Simulation summary

- Pb2ZrHfO6 [P4mm]: DFT-PBE volumetric mass density 8.758 g/cm^3, mean nearest-neighbour (NN) spacing 2.151 Å, a-axis length 5.886 Å, unit cell dimension c 4.270 Å, minimum distance from Pb to any other atom 2.586 Å
- MoGe2 [Pnma], +1.2% uniaxial strain along [100]: DFT-PBEsol a-axis length 6.399 Å, lattice parameter b 3.422 Å, unit cell dimension c 8.533 Å, volumetric mass density 8.575 g/cm^3, mean nearest-neighbour (NN) spacing 2.582 Å, minimum first-shell distance around Mo 2.561 Å; vs experiment: MoGe2 (Pnma): a = 6.343, b = 3.451, c = 8.582 Å (diffraction, on the paper's own axes); unstrained MoGe2 (β, MoSi2 type, I4/mmm): density 8.91 g/cm³ (X-ray)
- hcp Ni [P6₃/mmc]: rSCAN magnetization M 0.73 μB/atom; vs experiment: Ni (fcc, Fm-3m): saturation moment per atom 0.616 μB (ground state, T = 0)
- HFeO₂ [P1̄]: DFT-PBE enthalpy of formation -1.11 eV atom⁻¹; vs experiment: HFeO2 (phase not stated): formation enthalpy -545.59 kJ/mol (298 K)
- CaMg₂Bi₂ [P3̄m1]: DFT-PBEsol bulk modulus 38 GPa; vs experiment: bulk modulus 36 GPa (resonant ultrasound spectroscopy)
- GeSe, nanosheet, -1% in-plane biaxial strain: HSE06@PBE calculated smallest valence-to-conduction band gap at the same k-point 1.141 eV
- yellow TlI: r2SCAN+rVV10 average volume per atom 38.5 Å³/atom; vs experiment: volume 38.86 Å³/atom (diffraction)
- Sc₂AlN₃ [Immm]: DFT (r2SCAN) a-axis length 3.071 Å, lattice parameter b 4.446 Å, unit cell dimension c 9.208 Å, volumetric mass density 4.198 g/cm^3, mean nearest-neighbour (NN) spacing 2.131 Å, minimum first-shell distance around N 2.094 Å
- Mn2P2O7 [P21/c]: DFT (LDA) (remark: not the ground state) average volume per atom 10.9 Å³/atom; vs experiment: Mn2P2O7 (C2/m): volume 11.45 Å³/atom (diffraction)
- K₂VS₂O₇ [P2₁2₁2]: PBE+U magnetization M 0.25 μB/atom
- β-cristobalite SiO₂ [I4̄2d], (001)-plane biaxial strain: +1%, cell clamped out of plane: HSE06@PBE calculated band-gap energy 7.47 eV; vs experiment: unstrained SiO2 (hexagonal, P3121): band gap 8.9 eV (direct)
- ZrVSe4 [Pc], -3.6% biaxial strain in the (001) plane: hybrid DFT (HSE06) magnetization M 0.18 μB/atom
- GaB₅N₅Sb [P3m1]: rev-vdW-DF2 average volume per atom 10.1 Å³/atom
- NbAlMo [P3m1]: DFT (r2SCAN) calculated band-gap energy 0.00 eV
- Cs₂ZrPCl [P6̄m2]: PET-OMat-S (machine-learned potential) (remark: without LO-TO splitting) highest phonon wavenumber at q = 0 (without LO–TO splitting) 297 cm-1
- hexagonal Ge₂Bi₂Te₅ [P3̄m1], ε_biax = -0.5% in the (0001) plane: rev-vdW-DF2 elastic strain energy 0.385 meV per atom, mean in-plane stress σ∥ (positive = tensile) -0.366 GPa